First-principles data

crystal; symmetry; system; method; remark; result; experimental value
GeSi3O8; C2; +1% biaxial strain in the (001) plane; RPBE; -; mean electron mass 0.92 electron masses; -
monoclinic Cd1 Mn1 S2 Sb2; Pm, monoclinic; -; DFT-PBEsol; -; net moment 0.5 μB per atom; -
orthorhombic Na1 O6 Sc1 Se2; Pnma, orthorhombic; shear strain of +6.75% between the [010] and [100] directions; DFT-HSE06; -; theoretical band gap 5.3 eV; unstrained Na1 O6 Sc1 Se2 (Pnma): optical gap 5.5 eV (298 K, UV-vis diffuse reflectance)
NiRu; R-3m; -; DFT-PBEsol; -; volume 12 Å³ per atom; -
trigonal Al3 As6 Ga1 In2; P3m1, trigonal; -; DFT-PBE; -; bulk modulus 59 GPa; -
trigonal Mo1 Nb1 S1 Se3; P3m1, trigonal; -; r2SCAN+rVV10; -; volume 21 Å³ per atom; -
monoclinic Cd3 S2 Se2 Zn1; Cm, monoclinic; -; r2SCAN+rVV10; -; volume 25 Å³ per atom; -
tetragonal Ag1 Sc1 Se2; I4₁/amd, tetragonal; +2% axial strain in the [110] direction; DFT-PBE; -; "energy relative to the unstrained cell 1.542 meV/atom; uniaxial stress, positive in tension 1.114 GPa"; -
NaCl-type RbH; -; -0.75% biaxial strain parallel to (001); GW (G0W0 from PBE); -; theoretical band gap 5.1 eV; unstrained RbH (Fm-3m): band gap 4.91 eV (powder, optical transmission)
monoclinic Nb5 Ti2; C2/m, monoclinic; (001) biaxial strain, ε_∥ = +2%, ε_⊥ = 0; MACE-MPA-0 (machine-learned potential); -; "energy relative to the unstrained cell 12.44 meV/atom; mean in-plane stress, positive in tension 5.286 GPa"; -
IrO2; P42/mnm; -1.5% biaxial strain in the (001) plane; MACE-MPA-0 (machine-learned potential); -; lowest optical phonon at the zone centre (negative if imaginary) 128.1 cm⁻¹; -
Bi5 Sb1 Se1 Te8; -; two-dimensional structure, uniaxially strained by -0.75% along a shortest lattice vector; MACE-MPA-0 (machine-learned potential); -; "energy relative to the unstrained cell 0.280 meV/atom; uniaxial stress, positive in tension -0.350 N/m"; -
CdCl2-type NiCl₂; -; -; PBE+D3(BJ); doubtful; mean electron mass 1.24 electron masses; -
monoclinic Ag1 Cl4 In1; C2/m, monoclinic; -; PET-OMAD-S+D3(BJ) (machine-learned potential); -; bulk modulus 23 GPa; -
rhombohedral Mg1 Te2 Zn1; R3m, rhombohedral; -; DFT-PBEsol; -; theoretical band gap 1.3 eV; -
rhombohedral Ge1 N8 Si5; R3̄m, rhombohedral; -; DFT-PBEsol; -; static permittivity 13; -